1. BaSrHf2O6 (space group P4/mmm, #123): HSE06@PBE calculated band-gap energy 5.45 eV
2. MgZn2O3, (010) film, about 15 Å thick ({110} on the underlying cubic axes), with Co for the outermost Zn: GGA-PBE (remark: doubtful: the gap is so narrow that the bands may be crossed or inverted) calculated band-gap energy 0.07 eV
3. GeSi2N4 (space group P21/m): HSE06@PBE calculated band-gap energy 5.21 eV
4. PbHgSeTe (space group P6_3mc, #186), two-dimensional crystal, 2 layers: HSEsol (remark: doubtful: the step to a band edge, which was taken from another method's bands, may not hold here) calculated band-gap energy 0.52 eV
5. wurtzite CdS, (11-20) surface plane, 8.4 Å film: HSE calculated band-gap energy 2.82 eV; vs lab value: bulk CdS (P63mc): band gap 2.42 eV
6. NbMnGe4, film, in (100) orientation,, about 8 Å thick ({001} on the underlying tetragonal axes), with Pb for the outermost Ge: GGA-PBE calculated band-gap energy 0.00 eV
7. lautite (CuAsS) (space group Pnma, #62), (1 0 0) surface plane, 22.5 Å film: BLYP (remark: doubtful: the gap is so narrow that the bands may be crossed or inverted) calculated band-gap energy 0.06 eV
8. ferroelectric LiTaO3 (space group R3c): GGA-PBE calculated band-gap energy 3.81 eV; vs lab value: band gap 4.7 eV
9. InBr (space group Cmcm): PBE0@PBE calculated band-gap energy 2.12 eV; vs lab value: band gap 2.13 eV (single crystal, 2 K, wavelength-modulated absorption)
10. YAgTe2 (space group P-421m), (100) surface, 17.3 Å film: HSE calculated band-gap energy 1.33 eV
11. ScAgP2S6 (space group P-31c, #163), two-dimensional crystal, 2 layers: r²SCAN+D3(BJ) calculated band-gap energy 2.24 eV
12. CaZnF4 (space group I41/a), (001) surface, 5.5 Å film: r²SCAN calculated band-gap energy 5.82 eV
13. Ta2O5 (space group Pmmn, #59): HSE06@PBE calculated band-gap energy 4.07 eV; vs lab value: Ta2O5 (phase not stated): band gap 4.0 eV (approximate)
14. Hf3TaSSe7 (space group Cm, #8): GGA-PBE calculated band-gap energy 0.00 eV
15. SrCaTi2O6 (space group I-42m), (100) surface, 10.8 Å film: GGA-PBE calculated band-gap energy 2.62 eV
16. TiIrO4 (space group P2_1/c, #14): PBE+U calculated band-gap energy 0.00 eV
17. Ge2Sc2SeTe4 (space group Cm, #8), (0 1 0) surface plane, 11.5 Å film: r²SCAN calculated band-gap energy 1.34 eV
18. Ti2PdZn (space group P4/mmm, #123): rev-vdW-DF2 calculated band-gap energy 0.00 eV
19. NaSbO2 (space group C2/c, #15): LDA calculated band-gap energy 1.43 eV
20. FePt, film, in (110) orientation,, about 8 Å thick, with Ni for the outermost Fe: vdW-DF-cx calculated band-gap energy 0.00 eV
21. TiSiO4 (space group Cmmm), (010) surface, 12.5 Å film: LDA calculated band-gap energy 1.04 eV
22. InBPSb (space group P3m1, #156), (11-20) surface plane, 3.9 Å film: WC calculated band-gap energy 0.91 eV
23. TiS, film, in (11-20) orientation,, about 11 Å thick, with Se for the outermost S: GGA-PBEsol calculated band-gap energy 0.00 eV
24. Na3YCl6 (space group R-3), (11-20) surface, 14.1 Å film: GGA-PBEsol calculated band-gap energy 4.56 eV
25. Mg3P2 (space group P-3m1, #164), (11-20) surface plane, 8.3 Å film: HSEsol calculated band-gap energy 1.57 eV; vs lab value: bulk Mg3P2 (Ia-3): band gap 1.6 eV (approximate value)
26. NiSi2, film, in (111) orientation,, about 12 Å thick, with V for the outermost Si: GGA-PBE calculated band-gap energy 0.00 eV
27. ZrSiC2 (space group P6_3mc, #186), (10-10) surface plane, 8.8 Å film: HSE06@PBE calculated band-gap energy 1.26 eV
28. TaRuN (space group P4/nmm, #129): GGA-PBEsol calculated band-gap energy 0.00 eV
29. TiSe, film, in (100) orientation,, about 10 Å thick: HSE calculated band-gap energy 0.00 eV
30. 2H-GaSb, (10-10) surface plane, 14.9 Å film: HSE06@PBE calculated band-gap energy 0.90 eV; vs lab value: GaSb (P63mc): band gap 0.84 eV (nanostructure, monochromated valence EELS onset)
31. Pt6TaGeSi (space group P-6): r²SCAN calculated band-gap energy 0.00 eV
32. TiTa (space group Cmmm, #65), (0 1 0) surface plane, 11.5 Å film: RPBE calculated band-gap energy 0.00 eV